First-principles data

compound & symmetry & case & method & result & experiment \\
\hline
D024 ZrPd3 & P63/mmc & - & DFT-r2SCAN & energy of formation -0.85 eV per atom & formation enthalpy = -337.6 kJ/mol (powder, direct synthesis calorimetry) \\
CH3 on Si(111) at +0.5% strain & - & - & DFT-HSE06 & ionisation potential 4.10 eV; electron affinity 3.01 eV & - \\
AcIr2As & P6_222 & - & DFT-r2SCAN & energy of formation -0.81 eV per atom & - \\
Al2O3: α-Al2O3 with 1 O and 1 H added, in charge state −1, structure 1bdeb9 & - & - & PBEsol & energy from the start -0.08 eV & - \\
BaSrMgSi2 & Amm2 & - & DFT-r2SCAN & volume 28.3 Å³ per atom & - \\
LiCuTa2S4 & R-3m & - & BEEF-vdW & energy of formation -1.01 eV per atom & - \\
CoNiSb & Cmcm & - & DFT-r2SCAN & density 9.39 g/cm³; energy above competing phases 276 meV/atom; cohesive energy 3.87 eV/atom; states at Fermi level 0.35 per eV per atom & - \\
Ra2CuO2I & R-3m & (10-14) facet & r2SCAN+rVV10 & ionization potential 3.58 eV & - \\
LaPdSi3 & I4mm & (100) surface & DFT-r2SCAN & barrier to splitting gaseous H2 in r2SCAN 0.61 eV; barrier to splitting adsorbed H2 in r2SCAN 0.74 eV; transition-state energy for splitting H2 in r2SCAN 0.61 eV; adsorption energy of whole H2 in r2SCAN -0.13 eV; energy of H2's fragments side by side in r2SCAN 0.01 eV & - \\
ordered Rb0.5Na0.5Pd2P2 & Pmc2_1 & - & DFT-r2SCAN & density 5.02 g/cm³; energy above competing phases 59 meV/atom; cohesive energy 3.70 eV/atom; states at Fermi level 0.24 per eV per atom & - \\
Si: silicon with 1 B, 1 N and 2 H added, and 1 Si removed, structure 90db29 & - & - & DFT-r2SCAN & energy from the start -3.20 eV & - \\
SrAgAs & P4/nmm & - & r2SCAN+rVV10 & energy of formation -0.84 eV per atom & - \\
HfO2: polar orthorhombic HfO2 with 2 La and 2 H added, and 2 Hf and 1 O removed, in charge state −2, structure 983de5 & - & - & PBEsol & energy from the start -2.40 eV & - \\
LaPdBi & P6_3/mmc & - & r2SCAN+rVV10 & density 9.56 g/cm³; cohesive energy 4.77 eV/atom; states at Fermi level 0.12 per eV per atom & - \\
Cd2BeTe3 & Imm2 & interstitial H & the study of a defect (r2SCAN, against HSE06's band edges) & defect's formation energy in mid-gap, under the growth that favours it 1.82 eV & - \\
NdNi2Sn2 & P4/nmm & (100) facet & learned potential, on a structure that it relaxed and DFT didn't & adsorption energy of H by a learned potential, which relaxed the structure -0.70 eV; adsorption energy of CH3 by a learned potential, which relaxed the structure 0.19 eV; adsorption energy of H less that of CH3 by a learned potential, which relaxed the structure -0.90 eV & - \\
ordered Cs0.5K0.5MgF3 & P-6m2 & - & DFT-r2SCAN & density 3.38 g/cm³; energy above competing phases 95 meV/atom; cohesive energy 4.46 eV/atom & - \\
GdNi2Ge2 & I4/mmm & - & DFT-r2SCAN & density 8.65 g/cm³; cohesive energy 4.91 eV/atom; states at Fermi level 0.66 per eV per atom & - \\
Lu2HgS4 & P-1 & - & DFT-r2SCAN & net moment 0.00 μB per atom & - \\
KTbF4 & I4_1/amd & - & DFT-r2SCAN & depth of the self-trapped hole's level 4.87 eV; hole self-trapping energy 2.13 eV & - \\
CaNd8S9F8 & Amm2 & - & DFT-r2SCAN & density 5.55 g/cm³; energy above competing phases 44 meV/atom & - \\
AgCuI2 & P3m1 & - & r2SCAN+D4 & density 6.23 g/cm³; energy above competing phases 67 meV/atom & - \\
NaErCl4 & P2/c & - & r2SCAN+rVV10 & volume 26.1 Å³ per atom & - \\
CsPbZrF7 & Cmc21 & - & DFT-r2SCAN & energy of formation -3.45 eV per atom & - \\
ThRu3Si2 & P6/mmm & - & r2SCAN+rVV10 & net moment 0.00 μB per atom & - \\
Ca3Si4 & Imma & (001) facet & DFT-r2SCAN & surface energy 0.54 J/m² & - \\
ThRe2SiC & Cmcm & H_i & DFT-r2SCAN & binding energy of one added H atom -0.55 eV; volume that one added H atom takes up 2.8 Å³; change of the cell's net moment with one H atom added 0.00 μB & - \\
NaGaO2 & R-3m & - & DFT-r2SCAN & binding energy of a hydrogen-like donor 62.24 meV; orbital radius of a hydrogen-like donor 11.8 Å; static permittivity that screens a point charge 9.8 & - \\
Ru3IrGa5 & I4mm & - & a learned potential, which relaxed it where DFT didn't & volume, as a learned potential alone relaxes it 13.71 Å³ per atom; formation energy, as a learned potential alone relaxes it -0.380 eV per atom; energy above rivals, as a learned potential alone relaxes it 74 meV per atom & - \\
CuZnS2 & P3m1 & (11-21) facet & DFT-r2SCAN & surface energy 0.56 J/m² & - \\
LiYGa4 & P-6m2 & - & DFT-PBE & volume 18.8 Å³ per atom & volume = 18.48 Å³/atom (diffraction) \\
AgPaTe3 & Cmcm & - & r2SCANh & volume 29.8 Å³ per atom & - \\